GGA-PBEsol predicts that B3N5Sb2 (space group R3m, no. 160) (at 2.5 gigapascals) has a calculated VBM–CBM gap of 0.00 eV.

GW (G0W0 from PBE) gives SeTeW (space group P-6m2, no. 187) a calculated VBM–CBM gap of 1.00 eV.

LDA gives B5N6Sc (space group R32, no. 155) (at 0.5 gigapascals) a calculated VBM–CBM gap of 2.13 eV.

GGA-PBEsol predicts that ZrNbMoN3 (space group P21/m) has a calculated VBM–CBM gap of 0.00 eV.

HSE06@PBE gives GaInN2 (space group P3m1, no. 156) ((0001) biaxial strain, ε∥ = +2.4%, ε⊥ = 0) a calculated VBM–CBM gap of 1.12 eV. As measured, In0.5Ga0.5N (alloy, wurtzite, P63mc) has a band gap of 1.75 eV (film, 295 K, optical absorption).

r²SCAN gives alpha-CsCl (space group Pm-3m) (+0.75% biaxial strain in the (001) plane) a calculated VBM–CBM gap of 5.85 eV. Measurements on unstrained CsCl (Pm-3m) find a band gap of 8.3 eV.

LDA predicts that Br7Ga4 (space group R-3m, no. 166) (ε_biax = -0.75% in the (0001) plane) has a calculated VBM–CBM gap of 2.03 eV.

LDA predicts that BiTl (space group R-3m, no. 166) has a calculated VBM–CBM gap of 0.00 eV.

GGA-PBEsol gives a sheet of Bi4Te3Se3 (+2.25% biaxial strain in its plane) a calculated VBM–CBM gap of 0.61 eV.

HSE predicts that As2In4NP (space group Cm, no. 8) (ε_biax = -1% in the (001) plane) (remark: doubtful: the step to a band edge, which was taken from another method's bands, may not hold here) has a calculated VBM–CBM gap of 0.00 eV.

GGA-PBEsol predicts that AgLiNbO6Ta (space group R3, no. 146) has a calculated VBM–CBM gap of 2.48 eV.

GGA-PBEsol predicts that NiMoP2 (space group P63/mmc) (+1.2% uniaxial strain along [0001]) has a calculated VBM–CBM gap of 0.00 eV.

GGA-PBE predicts that CuAu-ordered Ga2PAs (space group P-4m2) (on the lattice of Al2PAs) has a calculated VBM–CBM gap of 0.83 eV. In the lab, unstrained Ga2PAs (alloy, F-43m) shows a band gap of 2.0 eV (300 K).

GW (G0W0 from PBE) gives rock-salt RbBr (space group Fm-3m) (at 0.5 GPa) a calculated VBM–CBM gap of 6.74 eV. In experiments on RbBr (rocksalt, Fm-3m) at ambient pressure, the band gap is 7.4 eV.

HSE06@PBE gives HgZn2S3 (space group P3m1) (+1% biaxial strain in the (0001) plane) a calculated VBM–CBM gap of 1.36 eV.

r²SCAN predicts that AlInO3 (space group R3m, no. 160) (uniaxial strain ε = -0.8% along [0001]) has a calculated VBM–CBM gap of 2.65 eV.

r²SCAN predicts that O2Si (space group Cmcm, no. 63) has a calculated VBM–CBM gap of 6.18 eV. Experimentally, O2Si (phase not stated) has a band gap of 9.0 eV (300 K).

PBE+D4 predicts that CaIn2Si2 (space group P4mm) has a calculated VBM–CBM gap of 0.00 eV.

HSE gives Ba2O6TiZr (space group P4mm, no. 99) a calculated VBM–CBM gap of 3.93 eV. In experiments on Ba2O6TiZr (alloy, Pm-3m), the band gap is 3.3 eV (diffuse reflectance).

r²SCAN predicts that CuMg4Se5 (space group I4/mmm, no. 139) (ε_biax = +1.5% in the (001) plane) has a calculated VBM–CBM gap of 0.00 eV.

GGA-PBE gives Co5Ru (space group Amm2, no. 38) (ε_biax = -1.5% in the (100) plane) a calculated VBM–CBM gap of 0.00 eV.

PBEsol+D3(BJ) gives SeZn (space group P63mc, no. 186) a calculated VBM–CBM gap of 1.57 eV. Experiment gives SeZn (F-43m) a band gap of 2.7 eV (p-type).

GW (G0W0 from LDA) predicts that Br2Pb (space group Cmce, no. 64) (remark: doubtful: a label or description may not fit the structure that was computed) has a calculated VBM–CBM gap of 3.76 eV. Experiment gives Br2Pb (Pnma) an optical gap of 3.93 eV (8 K, two-photon excitation spectroscopy).

optB86b-vdW gives S2W (space group P63/mmc, no. 194) ((0001) biaxial strain, ε∥ = +2.4%, ε⊥ = 0) a calculated VBM–CBM gap of 0.82 eV. Experimentally, unstrained S2W (2H, P63/mmc) has a band gap of 1.4 eV (bulk, indirect).

HSE06@PBE gives Al3GaSb4 (space group P-43m, no. 215) (ε_biax = -1% in the (001) plane) a calculated VBM–CBM gap of 1.02 eV.

LDA gives cubic perovskite CsCdF3 (space group Pm-3m) (-2% biaxial strain in the (001) plane) a calculated VBM–CBM gap of 2.92 eV.

HSE predicts that luzonite-type As4GaIn3 (space group P-43m, no. 215) has a calculated VBM–CBM gap of 0.58 eV. In the lab, As4GaIn3 (alloy, F-43m) shows a band gap of 0.57 eV (13 K, photoluminescence).

GGA-PBE predicts that Co5NiPd (space group Cm, no. 8) (ε_biax = -1% in the (001) plane) has a calculated VBM–CBM gap of 0.00 eV.

HSE06@PBE predicts that a nanosheet of In2SSb2Te5 has a calculated VBM–CBM gap of 0.98 eV.

GGA-PBEsol predicts that AlNa3P2 (space group C2/c, no. 15) (ε_biax = -4.5% in the (001) plane) (remark: doubtful: it relaxed to a cell whose proportions differ from the given one's by over 8%) has a calculated VBM–CBM gap of 1.50 eV.

r²SCAN+rVV10 predicts that Si has a calculated VBM–CBM gap of 0.74 eV. When it is measured, the band gap is 1.1 eV (diamond cubic).

GGA-PBE gives CoCu3N (space group R3m, no. 160) (lattice parameters set to Ni3CoN values) a calculated VBM–CBM gap of 0.00 eV.